First-principles data

With DFT-r2SCAN, we obtain for Sn2Si2CGe3 (Amm2, No. 38) (at 6 GPa) an electronic DOS in a window of about ±0.2 eV centered on the Fermi energy of 0.107 states/eV per atom.
Calculations on GeSi4 (I-4m2) with PET-OMAD-S (machine-learned potential) (remark: without LO-TO splitting) yield a top zone-centre optical mode of 489 cm-1.
With r²SCAN+D3(BJ)-ATM, we obtain for FrCs3Br4 (Cmmm, No. 65) (-0.75% biaxial strain in the (010) plane) an E_strained − E_unstrained of 0.612 meV per atom and a mean in-plane stress (negative in compression) of -0.274 GPa.
With DFT-r2SCAN, we obtain for Ag2Bi2SeTe3 (C2/m, No. 12) a density of 7.914 g/cc, an average nearest-neighbor distance of 2.913 angstrom, a lattice parameter a of 14.49 angstrom, a b of 4.397 angstrom, a lattice parameter c of 7.369 angstrom and a conventional unit cell angle β of 101.7 °.
With SevenNet-l3i5 (machine-learned potential), we obtain for GaZn5 (P-6m2) a V/N of 16.0 Å³ per atom.
With DFT-PBEsol, we obtain for TaMoRu4Pt2 (I4/mmm, No. 139) an electronic DOS in a window of about ±0.2 eV centered on the Fermi energy of 0.604 states/eV per atom, a modulus of rigidity (Hill average) of 192.3 GPa, a VRH Young's modulus of 480.1 GPa, a single-crystal elastic constant C11 of 588.8 GPa, a single-crystal elastic constant C12 of 129.5 GPa and a single-crystal elastic constant C13 of 237.9 GPa.
With DFT-HSE06, we obtain for RhIn2 (Cmc2_1, No. 36) (+3% uniaxial strain along [001], other dimensions held) (remark: without LO-TO splitting) a top zone-centre optical mode of 208 cm-1.
With AM05, we obtain for Hf2MoSiC4 (P3m1, No. 156) (+2.25% uniaxial strain along [1-100], other dimensions held) a calculated band-gap energy of 0.00 eV.
Calculations on CdLa3O (Pm-3m, No. 221) with SG4 (remark: without LO-TO splitting) yield a top zone-centre optical mode of 361 cm-1.
Calculations on LaFCl2 (P6_3/mmc, No. 194) with HSE06+D3 (remark: without LO-TO splitting) yield a top zone-centre optical mode of 336 cm-1.
With DFT-PBEsol, we obtain for strontium metaniobate (P-31m, No. 162) an average electron effective mass of 1.49 m_0.
Calculations on PdIn (Pm-3m, No. 221) (+2% biaxial strain in the (111) plane) with DFT (LDA) yield an electronic DOS in a window of about ±0.2 eV centered on the Fermi energy of 0.361 states/eV per atom, a mean carrier speed at the Fermi energy of 9.755 10⁵ m/s, an E_strained − E_unstrained of 8.546 meV per atom and a mean in-plane stress (negative in compression) of 4.319 GPa.
With DFT-PBEsol, we obtain for ZnFe7N2 (I4/mmm, No. 139) a single-crystal elastic constant C13 of 135.6 GPa, a single-crystal elastic constant C33 of 275.5 GPa, a single-crystal elastic constant C44 of 51.30 GPa, a largest on-site spin moment of 2.838 Bohr magnetons, a Poisson's ratio (Voigt–Reuss–Hill average) of 0.338 and a polycrystalline P-wave velocity of 6.088 km/s.
With DFT-HSE06, we obtain for YRu2GeSi (I4mm, No. 107) (+1% biaxial strain in the (001) plane) a lowest zone-centre optic mode frequency (negative when imaginary) of 128.9 cm-1.
With DFT-r2SCAN, we obtain for Sr2Pt2Al (Immm) a formation energy per atom of -0.94 eV atom⁻¹.
Calculations on Sr2CdH6 (Fm-3m, No. 225) with PET-OMAD-S (machine-learned potential) yield a modulus of rigidity (Hill average) of 25.02 GPa, a VRH Young's modulus of 61.99 GPa, a single-crystal elastic constant C11 of 69.51 GPa, a single-crystal elastic constant C12 of 24.55 GPa, a single-crystal elastic constant C44 of 26.87 GPa and a Poisson's ratio (Voigt–Reuss–Hill average) of 0.239.
Calculations on HfZr3W4N4 (I4mm) with MACE-MPA-0 (machine-learned potential) yield a formation energy per atom of -1.07 eV atom⁻¹.
Calculations on TiMoNiAl (F-43m) with DFT-PBEsol (remark: without LO-TO splitting) yield a top zone-centre optical mode of 324 cm-1.
With HSEsol, we obtain for Rh5Cd (P4/mmm) (+1.2% uniaxial strain along [110]) a calculated band-gap energy of 0.00 eV.
With vdW-DF3-opt2, we obtain for antifluorite magnesium silicide (+1% uniaxial strain along [111]) a V/N of 21.3 Å³ per atom. As measured, unstrained Mg2Si (Fm-3m) has a volume of 21.22 Å³/atom (diffraction).
Calculations on Lu2H2ClI3 (P3m1, No. 156) with r²SCAN+D3(BJ) yield a V/N of 23.6 Å³ per atom.
Calculations on ZrTiSe2Te2 (P3m1, No. 156) (-0.5% uniaxial strain along [11-20]) with rVV10 (remark: without LO-TO splitting) yield a top zone-centre optical mode of 263 cm-1.
With DFT (LDA), we obtain for Ti3Sn (Pm-3n, No. 223) a calculated band-gap energy of 0.00 eV.
Calculations on titanium nitride (P6_3/mmc, No. 194) with DFT-HSE06 yield a V/N of 9.7 Å³ per atom. In the lab, TiN (Fm-3m) shows a volume of 9.49 Å³/atom (diffraction).
Calculations on Li5PS (P4/mmm, No. 123) with DFT-r2SCAN yield a V/N of 14.0 Å³ per atom.
Calculations on Pb3Sn2ZnTe6 (C2/m, No. 12) with DFT-r2SCAN (remark: without LO-TO splitting) yield a top zone-centre optical mode of 149 cm-1.
Calculations on Heusler HfPd2Sn (Fm-3m) (-0.8% biaxial strain in the (001) plane) with BEEF-vdW yield an electronic DOS in a window of about ±0.2 eV centered on the Fermi energy of 0.410 states/eV per atom, a mean carrier speed at the Fermi energy of 5.120 10⁵ m/s, an E_strained − E_unstrained of -0.327 meV per atom and a mean in-plane stress (negative in compression) of 0.225 GPa.
With DFT-r2SCAN, we obtain for SC16 gallium arsenide a lowest zone-centre optic mode frequency (negative when imaginary) of 71.47 cm-1.
Calculations on Hf2ZrN2 (R-3m, No. 166) with DFT-r2SCAN yield a V/N of 14.1 Å³ per atom.
Calculations on LiHF (C2/m, No. 12) with DSH yield a calculated band-gap energy of 13.73 eV.
With DFT-HSE06, we obtain for AlB3N4 (P-43m, No. 215) (-0.5% uniaxial strain along [110]) a calculated band-gap energy of 4.92 eV.
With DFT-r2SCAN, we obtain for FeRu3Si4 (Im-3m, No. 229) a V/N of 11.9 Å³ per atom.